Measurements on unstrained Si3N4 (P63/m) find a volume of 10.40 Å³/atom (295 K, diffraction). At the CHGNet 0.3.0 (machine-learned potential) level, γ-Si3N4 in Fd-3m (+0.5% biaxial strain parallel to (001)) shows a cell volume per atom of 8 A^3/atom. Experiment gives unstrained In2Ge2O7 (C2/m) a volume of 12.73 Å³/atom (300 K, diffraction). According to PBEsol, thortveitite-type In2Ge2O7 in C2/m (-2.4% [001] uniaxial strain) has a cell volume per atom of 13 A^3/atom.